CuGaMg2Se4 (I-4), under 6 GPa pressure
functional: DFT-HSE06
calculated VBM–CBM gap: 2.61 eV

xenon (Im-3m), under 0.5 GPa pressure
functional: rVV10
calculated VBM–CBM gap: 5.77 eV
experiment: Xe (Fm-3m) at ambient pressure: band gap 9.29 eV

Hg3N4W (I-42m), ε_[001] = +2%, uniaxial
functional: DFT-HSE06
calculated VBM–CBM gap: 0.75 eV

Mo2Ru3W3 (Pm)
functional: DFT-HSE06
calculated VBM–CBM gap: 0.00 eV